First-principles data

## CdCu2Se4Si [Pmn2_1]
r2SCAN+rVV10 results
atomic volume: 22.1 Å3/atom

## cubic antiperovskite Ba3NSn
DFT (r2SCAN) results
atomic volume: 33.9 Å3/atom

## PRhSi [F-43m]
DFT-PBEsol results
atomic volume: 14.9 Å3/atom

## Na2O3Sn2 [R32]
DFT (r2SCAN) results
atomic volume: 17.6 Å3/atom

## AuSr [Pm-3m]
DFT (r2SCAN) results
atomic volume: 27.6 Å3/atom
lab value: AuSr (P21/m): volume = 29.10 Å³/atom (diffraction)

## Mg2Sb2Sr [P-3m1]
r2SCAN+rVV10 results
atomic volume: 30.0 Å3/atom
lab value: volume = 29.96 Å³/atom (diffraction)

## AgHgPdPt [I4/mmm]
DFT (r2SCAN) results
atomic volume: 16.7 Å3/atom

## GeSc4Sn2 [I-42d]
DFT (r2SCAN) results
atomic volume: 22.6 Å3/atom